ZrHg3 (Pm-3m): theory against experiment

Superconducting temperature: calculated: r2SCAN, by McMillan's formula 1.8 K; PBEsol + SOC 0.83 K; anisotropic Eliashberg theory in PBEsol 1.1 K; PBEsol + SOC, by McMillan's formula 0.94 K; r2SCAN 1.6 K; isotropic Eliashberg theory in PBEsol 0.9 K; r2SCAN, by Allen and Dynes formula 1.9 K; PBEsol + SOC, by Allen and Dynes formula 0.96 K | expt.: 3.28 K
Volume: calculated: PBEsol 20.87 Å³/atom; PET-MAD-S 1.6 (machine-learned potential) 21.58 Å³/atom; WC 21.01 Å³/atom; SCAN 21.08 Å³/atom; PBE 22.03 Å³/atom; vdW-DF-cx 21.01 Å³/atom; r2SCAN+rVV10 21.03 Å³/atom; LDA 20.17 Å³/atom; MACE-MPA-0 (machine-learned potential) 22.11 Å³/atom; r2SCAN 21.41 Å³/atom; PET-OMAD-S (machine-learned potential) 20.67 Å³/atom; PET-OMat-S (machine-learned potential) 22.06 Å³/atom | expt.: 20.79 Å³/atom (diffraction)
Band gap: calculated: LDA 0.00 eV; vdW-DF-C09 0.00 eV; PBE 0.00 eV; WC 0.00 eV; SCAN 0.00 eV; PBEsol 0.00 eV; r2SCAN+rVV10 0.00 eV; r2SCAN 0.00 eV; PW91 0.00 eV; optB88-vdW 0.00 eV; TPSS 0.00 eV; vdW-DF-cx 0.00 eV | expt.: 0 eV (a metal, no gap)